{"compound": "B3 magnesium selenide", "system": "(110)-plane biaxial strain: +3%", "method": "r2SCAN", "computed energy band gap [eV]": 2.94, "experiment": "unstrained MgSe (zinc blende, F-43m): band gap 4.05 eV (300 K)"}
{"compound": "Ti₂SiC", "space_group": "P4/mmm, No. 123", "method": "HSE06", "remark": "without LO-TO splitting", "maximum zone-center phonon frequency (no LO-TO splitting) [1/cm]": 558}
{"compound": "InGaO3", "space_group": "Cmc21", "system": "+1.5% uniaxial strain along [100]", "method": "MACE-MPA-0+D3(BJ) (machine-learned potential)", "remark": "without LO-TO splitting", "maximum zone-center phonon frequency (no LO-TO splitting) [1/cm]": 662}
{"compound": "CaPd₇", "space_group": "Fm3̄m, No. 225", "method": "PBEsol", "bulk modulus B_0 [GPa]": 160}
{"compound": "Zr₂VB₄", "space_group": "Immm, No. 71", "method": "SOGGA", "ΔH_f [eV per atom]": -0.76}
{"compound": "dreyerite (bismuth vanadate)", "method": "r2SCAN", "mean atomic volume [Å^3/atom]": 14.3, "experiment": "volume 14.63 Å³/atom (diffraction)"}
{"compound": "Hf₃GeSn₂", "space_group": "P3m1, No. 156", "system": "in the Pb₃GeSn₂ lattice", "method": "r2SCAN", "mean NN distance [Å]": 2.898, "⟨d⟩ from the Hf site to its 4 NNs [Å]": 2.954}
{"compound": "BaAu₂SiO₃Se", "space_group": "P1, No. 1", "method": "r2SCAN", "mean atomic volume [Å^3/atom]": 19.8}
{"compound": "La₆InPb₃", "space_group": "Pmm2, No. 25", "method": "r2SCAN", "remark": "doubtful: it relaxed to a cell whose proportions differ from the given one's by over 8%; without LO-TO splitting", "maximum zone-center phonon frequency (no LO-TO splitting) [1/cm]": 134}
{"compound": "K₄SnGeSe₂Te₂", "space_group": "Pm, No. 6", "method": "r2SCAN", "conduction-band effective mass [m₀]": 0.37}
{"compound": "RuNiCuGa", "space_group": "F-43m", "method": "vdW-DF2", "remark": "without LO-TO splitting", "maximum zone-center phonon frequency (no LO-TO splitting) [1/cm]": 198}
{"compound": "TaIrAl", "space_group": "P6̄2m, No. 189", "method": "r²SCAN+rVV10", "mean atomic volume [Å^3/atom]": 15.4}
{"compound": "Sr3LaY3O9", "space_group": "R3", "method": "MACE-MPA-0+D3(BJ) (machine-learned potential)", "frequency of the lowest Γ-point optical mode (negative values denote imaginary frequencies) [1/cm]": 65.84}
{"compound": "silicon monosulfide", "space_group": "Cmc2₁, No. 36", "method": "HSE06", "computed energy band gap [eV]": 0.81}
{"compound": "Cu₂SOH₂", "space_group": "Pmn2₁, No. 31", "method": "PBEsol", "ΔH_f [eV per atom]": -0.32}
{"compound": "ZrRhBi", "space_group": "F4̄3m, No. 216", "system": "(001)-plane biaxial strain: -2%", "method": "r2SCAN", "frequency of the lowest Γ-point optical mode (negative values denote imaginary frequencies) [1/cm]": 152.6, "relative permittivity ε_r (electronic contribution, averaged over directions)": 17.07, "long-wavelength refractive index n_∞ averaged over polarisation directions": 4.132}
{"compound": "Mg₃Zn₃GeO₈", "space_group": "C2/m, No. 12", "method": "r2SCAN", "ΔH_f [eV per atom]": -2.19}
{"compound": "GaB₄N₄Sb", "space_group": "Imm2, No. 44", "method": "LDA", "ΔH_f [eV per atom]": -0.46}
{"compound": "MgZn₂O₃", "space_group": "P3̄m1, No. 164", "method": "HSE06", "computed energy band gap [eV]": 3.70, "experiment": "MgZn2O3 (alloy, P63mc): band gap 3.99 eV (film, optical transmission)"}
{"compound": "Al₆Si₅", "space_group": "R3̄c, No. 167", "system": "biaxially strained by -2.4% in the (0001) plane, cell otherwise fixed", "method": "rev-vdW-DF2", "computed energy band gap [eV]": 0.48}
{"compound": "YAl", "space_group": "Cmcm, No. 63", "method": "PET-OMat-S (machine-learned potential)", "frequency of the lowest Γ-point optical mode (negative values denote imaginary frequencies) [1/cm]": 123.3}
{"compound": "Al₅P₄As", "space_group": "I4̄m2, No. 119", "method": "GFN1-xTB (tight binding)", "elastic stiffness constant C44 [GPa]": 46.95, "ν (Hill average)": 0.278, "empirical Vickers hardness estimate [GPa]": 5.448, "polycrystalline longitudinal sound velocity [km/s]": 6.742, "polycrystalline transverse sound velocity [km/s]": 3.739, "Debye characteristic temperature from elastic data [K]": 446.1}
{"compound": "SnSi₃", "space_group": "R3̄m, No. 166", "system": "(0001)-plane biaxial strain: -3%", "method": "r2SCAN", "strain energy E_s [meV/atom]": 24.68, "average in-plane stress (tensile positive) [GPa]": -5.684}
{"compound": "Ca₄TeSeF₄", "space_group": "Cmmm, No. 65", "system": "biaxially strained by +3% in the (001) plane, cell otherwise fixed", "method": "HSE06", "mean NN distance [Å]": 2.561, "smallest first-neighbour distance of fluorine [Å]": 2.367, "longest F bond length in the first coordination shell [Å]": 2.376}
{"compound": "B₄NP₂As", "space_group": "R3m, No. 160", "method": "r2SCAN", "remark": "without LO-TO splitting", "maximum zone-center phonon frequency (no LO-TO splitting) [1/cm]": 984}
{"compound": "V3In", "space_group": "Pm-3n", "method": "BEEF-vdW", "remark": "doubtful: the cell is unstable against strain in DFT", "elastic stiffness constant C11 [GPa]": 181.4, "elastic stiffness constant C12 [GPa]": 135.8, "elastic stiffness constant C44 [GPa]": -26.55}
{"compound": "LiInO2", "space_group": "R-3m", "method": "PBEsol", "frequency of the lowest Γ-point optical mode (negative values denote imaginary frequencies) [1/cm]": 116.7, "relative permittivity ε_r (electronic contribution, averaged over directions)": 4.153, "long-wavelength refractive index n_∞ averaged over polarisation directions": 2.038, "Δn (n_e − n_o)": -0.181}
{"compound": "silicon", "space_group": "C2/m, No. 12", "system": "uniaxial strain ∥ [100]: +2%", "method": "SCC-DFTB (tight binding)", "mean atomic volume [Å^3/atom]": 21.5, "experiment": "unstrained Si (Fd-3m): volume 20.02 Å³/atom (300 K, diffraction)"}
{"compound": "AgInSn₂", "space_group": "P4/mmm, No. 123", "method": "HSE06", "density of electronic states g(E) within roughly 0.2 eV on either side of the Fermi level [states/eV per atom]": 0.324, "average Fermi velocity [10⁵ m/s]": 10.46, "shear modulus (VRH average) [GPa]": 11.04, "Young's modulus (Voigt–Reuss–Hill average) [GPa]": 30.82, "elastic stiffness constant C11 [GPa]": 67.70, "elastic stiffness constant C12 [GPa]": 41.90}
{"compound": "CsZnInBr₅Cl", "space_group": "P1, No. 1", "method": "PBEsol", "relative permittivity ε_r (electronic contribution, averaged over directions)": 3.277, "long-wavelength refractive index n_∞ averaged over polarisation directions": 1.810}
{"compound": "K₃SH", "space_group": "Pm3̄m, No. 221", "method": "PET-OMat-S (machine-learned potential)", "polycrystalline longitudinal sound velocity [km/s]": 4.137, "polycrystalline transverse sound velocity [km/s]": 2.544, "Debye characteristic temperature from elastic data [K]": 280.2}
{"compound": "CdSiN2", "space_group": "I-42d", "system": "at 5 GPa", "method": "PBEsol", "static dielectric constant ε_0": 10.7}